Simulation summary

Calculations on a sheet of TlRuOCl$_{4}$ with DFT-HSE06 yield an E$_{vac}$ − E$_{F}$ of 7.06 eV. With DFT-HSE06, we obtain for neutral Ta on the Nb site (Ta$_\text{Nb}$) (site 4 of 5) in Nb$_{5}$TaAs$_{2}$P$_{4}$ [No. 8] (36-atom supercell) a D(E) averaged from about 0.4 eV below to about 0.4 eV above E$_{F}$ of 0.149 states/eV per atom. With DFT-PBEsol, we obtain for the (101) surface of Ba4AgIn [P4/mmm] (15.9 Å film) a D(E) averaged from about 0.2 eV below to about 0.2 eV above E$_{F}$ of 1.118 states/eV per atom. Calculations on VNb$_{2}$Ta$_{3}$C$_{6}$ [No. 12] with DFT-r2SCAN yield a V/N of 10.9 Å^3/atom. With DFT-PBEsol, we obtain for a (001) film of ReTe$_{2}$ (thickness ≈ 13 Å, Se substituted for the outermost Te) a D(E) averaged from about 0.2 eV below to about 0.2 eV above E$_{F}$ of 0.706 states/eV per atom. Calculations on a neutral Ga vacancy (site 2 of 3) in InGa3Al2Sb6 [C2] (36-atom cell, from the pure elements) with DFT-r2SCAN yield an E$_{f}$ of 2.60 eV. Calculations on the Pd$_{8}$Fe$_{2}$Sb(001) surface [No. 12] (11.8 Å thick film) with DFT-PBEsol yield a net magnetic moment μ of 0.74 μ_B/atom. Calculations on Ga$_{3}$In$_{3}$Se$_{4}$Te$_{2}$ [No. 8] with rev-vdW-DF2 yield a formation energy per atom of -0.42 eV per atom. With vdW-DF3-opt1, we obtain for neutral Cu on the Ag site (Cu$_\text{Ag}$) in Cu$_{2}$AgMg [No. 119] (32-atom simulation cell, with respect to the elemental phases) (remark: doubtful: it includes the strain energy of another functional's geometry) an E$_{f}$ of 0.10 eV. Calculations on the neutral Sr vacancy (V$_\text{Sr}$) (8-fold site) in Cr$_{2}$Sr$_{3}$O$_{8}$ [No. 5] (26-atom supercell) with DFT-HSE06 yield a computed occupied-unoccupied gap of 2.250 eV, a total magnetic moment per cell of 2 Bohr magnetons and a maximum site-projected spin moment of 0.830 Bohr magnetons. Calculations on CaAgAuGeS2Se2 [C2] with DFT-PBEsol yield a CBM effective mass of 0.29 m₀. Calculations on Tl2PtCl6 [Fm-3m] with DFT-PBEsol yield a V/N of 25.3 Å^3/atom. Experimentally, it has a volume of 25.79 Å³/atom (diffraction). With v2-sregTM, we obtain for the SnAg$_{2}$Ca(001) surface [No. 59] (10.6 Å thick film) a D(E) averaged from about 0.2 eV below to about 0.2 eV above E$_{F}$ of 0.258 states/eV per atom. Calculations on Nb4W3C3N4 [P3m1] with r2SCAN+rVV10 yield a formation energy per atom of -0.77 eV per atom. With DFT (LDA), we obtain for Al incorporated on the In sublattice (Al$_\text{In}$) (site 2 of 2) in rhombohedral InSe (doped with 12.5% aluminum) a computed largest eigenvalue gap in the neighborhood of the Fermi level of 0.400 eV and a computed occupied-unoccupied gap of 0.400 eV. In the lab, undoped InSe (R3m) shows a band gap of 1.35 eV (at an unstated temperature, from exciton peaks in transmission). With DFT-HSE06, we obtain for the In$_{5}$P$_{2}$AsSb$_{2}$(100) surface [No. 44] (6.5 Å thick film) a computed lowest direct band-gap energy E$_{dir}$ of 1.174 eV.